First-principles data

GGA-PBE predicts that the (111) facet of platinum disulphide (PtS2) [Pa-3] (10.1 Å slab) (remark: doubtful: it includes the strain energy of another functional's geometry) has a surface energy γ of 0.2 J/m2.
vdW-DF-cx predicts that neutral v_W in Cu2PtWO6 [R-3] (40 atoms per supercell) (remark: doubtful: the moment doesn't fit the electron count, so bands are partly filled on this k-mesh) has a total spin magnetic moment of the cell of 2.252 μB and a maximum site-projected spin moment of 0.181 μB.
GGA-PBE predicts that the (110) facet of WAl4 [I4/m] (4.6 Å slab) has a work function φ of 3.9 eV.
GGA-PBEsol predicts that the (010) facet of Ti2CSi [Pmc21] (14.1 Å slab) has a surface energy γ of 2.4 J/m2.
GGA-PBEsol gives Si substituting for Ga in Ni2GaAl [P4/mmm] (25% Si) an average DOS within approximately ±0.4 eV of the Fermi level of 0.410 states/eV per atom.
GGA-PBE predicts that YTiO3 [R3c] has a net spin moment of 0.2 μB/atom. When YTiO3 (phase not stated) is measured, the saturation moment per atom is 0.168 μB (4.2 K, b and c are easy axes, magnetization).
PET-OMat-S (machine-learned potential) gives wurtzite boron monophosphide [P63mc] an atomic volume of 12 Å^3/atom. In experiments on BP (F-43m), the volume is 11.77 Å³/atom (diffraction).
GGA-PBE predicts that a (110) slab of nickel monoaluminide (NiAl) (roughly 8 Å in thickness, outermost Al sites occupied by Fe) has a net spin moment of 0.9 μB/atom.
GGA-PBEsol gives Fe6CoNiB8 [C2] a net spin moment of 0.5 μB/atom.
RPBE gives the (100) facet of ordered Ta0.5Nb0.5Te4 [P422] (6.6 Å slab) (remark: doubtful: it includes the strain energy of another functional's geometry) a surface energy γ of 0.1 J/m2.
GGA-PBE predicts that the (001) surface of Ge [P43212] (7.1 Å film, hydrogen-capped) has a computed band-gap energy of 1.4 eV.
GGA-PBEsol predicts that zinc-blende GaAs [F-43m] has a bulk modulus of 71 GPa. Experiment gives it a bulk modulus of 75.5 GPa (zincblende, 300 K).